{"compound": "BaErMn₂O₅", "space_group": "P4/nmm", "method": "PBE+U", "lattice constant a [Å]": 5.590, "lattice constant c [Å]": 7.733}
{"compound": "ZrPtSi₄", "space_group": "Amm2", "method": "GGA-PBEsol", "density of states within about 0.2 eV of the Fermi level [states/eV per atom]": 0.470}
{"compound": "Al₂NCl", "system": "two-dimensional structure", "method": "GGA-PBE", "mean distance to the nearest neighbour [Å]": 1.948, "height between the outermost atoms [Å]": 5.769, "lattice constant a [Å]": 3.203, "lattice constant b [Å]": 9.432, "mean distance from the Al site to its first shell of neighbours [Å]": 1.828}
{"compound": "NaMn₄F₁₃", "space_group": "I4̄", "method": "r²SCAN", "magnetic moment [μB/atom]": 0.9}
{"compound": "sphalerite-type cadmium telluride", "system": "uniaxial strain ε = +1% along [111]", "method": "PET-OMAD-S+D3(BJ) (machine-learned potential)", "remark": "without LO-TO splitting", "highest zone-center phonon [cm-1]": 153, "expt.": "unstrained CdTe (F-43m): highest zone-centre phonon 141 cm⁻¹ (Raman scattering)"}
{"compound": "NaCl-type rubidium bromide", "method": "GGA-PBEsol", "theoretical band gap [eV]": 4.2, "expt.": "band gap 7.2 eV (rock salt, mostly low-temperature values)"}
{"compound": "Sc₅YN₆", "space_group": "C2/m", "method": "GGA-PBEsol", "bulk modulus [GPa]": 203}
{"compound": "RhCo₄Ni₂", "space_group": "R3m", "method": "GGA-PBE", "volume [Å³/atom]": 12}
{"compound": "Li3Ag2CrF8", "space_group": "R-3m", "method": "PBE+U", "volume [Å³/atom]": 13}
{"compound": "dyscrasite (Ag₃Sb)", "space_group": "Pmm2", "method": "rSCAN", "remark": "doubtful: it includes the strain energy of another functional's geometry", "formation energy [eV/atom]": 0.1, "expt.": "formation enthalpy 1.13 kJ/mol (powder, EMF of galvanic cells against temperature)"}
{"compound": "HfVGe2", "space_group": "R-3m", "system": "on the lattice of HfTiGe2", "method": "GGA-PBEsol", "magnetic moment [μB/atom]": 0.2}
{"compound": "Mo₂SSe₃", "system": "two-dimensional structure, +3.2% uniaxial strain along the shortest lattice vector", "method": "GGA-PBEsol", "lattice constant a [Å]": 3.339, "lattice constant b [Å]": 5.558, "mean distance to the nearest neighbour [Å]": 2.450, "height between the outermost atoms [Å]": 3.353, "shortest distance from Mo to its first shell of neighbours [Å]": 2.380, "longest distance from Mo to its first shell of neighbours [Å]": 2.535}
{"compound": "SnMoSe₂Te₂", "space_group": "P6̄m2", "method": "PBE+D3(BJ)", "formation energy [eV/atom]": -0.3}
{"compound": "Sn₂PtSSe₅", "system": "two-dimensional structure, biaxial in-plane strain ε = +1.5%", "method": "r²SCAN", "remark": "doubtful", "ionization potential [eV]": 6.1}
{"compound": "YSc₄AlN₆", "space_group": "Cm", "method": "SevenNet-0+D3(BJ) (machine-learned potential)", "formation energy [eV/atom]": -1.9}
{"compound": "bcc iron", "space_group": "Im3̄m", "method": "GGA-PBE", "bulk modulus [GPa]": 197, "expt.": "bulk modulus 173 GPa (single crystal, from single-crystal elastic constants)"}
{"compound": "MnRuCo₂Ge₂", "space_group": "P3̄m1", "method": "GGA-PBE", "formation energy [eV/atom]": -0.2}
{"compound": "BaSrTi2O6", "space_group": "Amm2", "method": "DFT-LDA", "volume [Å³/atom]": 12}
{"compound": "Ta4Si3", "space_group": "R3m", "method": "GGA-PBE", "density of states within about 0.2 eV of the Fermi level [states/eV per atom]": 0.595}
{"compound": "epsilon-dititanium nitride", "system": "uniaxial strain ε = +3% along [100]", "method": "r2SCAN+rVV10", "density of states within about 0.2 eV of the Fermi level [states/eV per atom]": 0.456}
{"compound": "HfZr2Ti2N5", "space_group": "R-3m", "system": "-1% uniaxial strain along [0001]", "method": "RPBE", "theoretical band gap [eV]": 0.0}
{"compound": "FeCo2Ni3", "space_group": "P2/m", "system": "+0.5% biaxial strain in the (001) plane", "method": "MACE-MPA-0 (machine-learned potential)", "volume [Å³/atom]": 11}
{"compound": "Co₃PtSiGe", "space_group": "Pm", "system": "fixed Co₃NiSiGe cell", "method": "GGA-PBE", "magnetic moment [μB/atom]": 0.2}
{"compound": "AlB2-type titanium diboride", "space_group": "P6/mmm", "method": "PET-OMat-S (machine-learned potential)", "volume [Å³/atom]": 9, "expt.": "volume 8.55 Å³/atom (diffraction)"}
{"compound": "InGaN₂", "space_group": "P4̄m2", "system": "uniaxial strain ε = +4.5% along [001]", "method": "GFN1-xTB (tight binding)", "lowest optical phonon at the zone centre (negative if imaginary) [cm⁻¹]": 103.7}
{"compound": "MgZn₅O₆", "space_group": "C222", "system": "uniaxial strain ε = -3% along [001]", "method": "GGA-PBEsol", "volume [Å³/atom]": 12}
{"compound": "CsKAu₂", "space_group": "P4/mmm", "method": "PET-OMat-S (machine-learned potential)", "lowest optical phonon at the zone centre (negative if imaginary) [cm⁻¹]": 30.70}
{"compound": "hexagonal gallium(III) nitride", "system": "uniaxial strain ε = -1% along [0001]", "method": "GGA-PBEsol", "lowest optical phonon at the zone centre (negative if imaginary) [cm⁻¹]": 136.2, "mean electronic relative permittivity": 5.818, "long-wavelength refractive index (mean over directions)": 2.412, "expt.": "unstrained GaN (wurtzite, P63mc): electronic permittivity 5.35 (high-frequency), refractive index 2.4 (at 555 nm, 300 K)"}
{"compound": "In₃AlO₆", "space_group": "R3̄", "system": "R3 ordering, 12% unlike pairs", "method": "MACE-MPA-0 (machine-learned potential)", "shear modulus (Hill average) [GPa]": 67.94, "Young's modulus (Hill average) [GPa]": 179.5, "highest zone-centre vibration of the computed cell [cm⁻¹]": 626.5, "energy relative to the R3 order with 50% unlike pairs [meV/atom]": 21.28, "Poisson's ratio (Hill average)": 0.321, "longitudinal speed of sound in a polycrystal [km/s]": 6.328}
{"compound": "low quartz (silicon dioxide)", "method": "GGA-PBEsol", "energy relative to the P6322 structure [meV/atom]": -48.44}
{"compound": "YSc₂Ga₂N₅", "space_group": "R3̄m", "method": "RPBE", "electron effective mass [m_e]": 0.41}
{"compound": "Ge₉Sn", "space_group": "R3m", "method": "PET-MAD-S 1.6 (machine-learned potential)", "lowest optical phonon at the zone centre (negative if imaginary) [cm⁻¹]": 36.90}